Within LDA, tetragonal Al4Si [I4/m, no. 87] is found to have a formation energy of 0.1 eV/atom.

Within BEEF-vdW, MgCd2AsClI2 [Pm] is found to have a formation energy of -0.8 eV/atom.

orthorhombic NbWSi [Pmmn, no. 59] was studied in r²SCAN, where its formation energy equals -0.4 eV/atom.

Within LAK, tetragonal Cu2BaP4 [I4/mmm, no. 139] (remark: doubtful: it includes the strain energy of another functional's geometry) is found to have a formation energy of -0.5 eV/atom.

Na2HgCl4 [Cmmm] was studied in SCAN, where its formation energy equals -1.5 eV/atom.

orthorhombic MoW2Zr2Ta [Amm2, no. 38] was studied in PBEsol, where its formation energy equals 0.1 eV/atom.

Within PBEsol, Sr3In4O9 [R3] is found to have a formation energy of -2.1 eV/atom.

Within PBEsol, orthorhombic MoMgO4 [Cmcm, no. 63] is found to have a formation energy of -2.4 eV/atom. As measured, MoMgO4 (C2/m) has a formation enthalpy of -1400 kJ/mol, or -2.419 eV/atom (298 K, Kubaschewski's thermochemical tables).

orthorhombic SnNi5 [Cmmm, no. 65] was studied in PBEsol, where its formation energy equals -0.1 eV/atom.

Within PET-OMAD-S (machine-learned potential), orthorhombic Zn5STe4 [Imm2, no. 44] is found to have a formation energy of -0.5 eV/atom.

Within WC, cubic PbMo3 [Pm-3n, no. 223] is found to have a formation energy of 0.4 eV/atom.

Within PBEsol, Ba2AuO2F [R-3m] is found to have a formation energy of -2.3 eV/atom.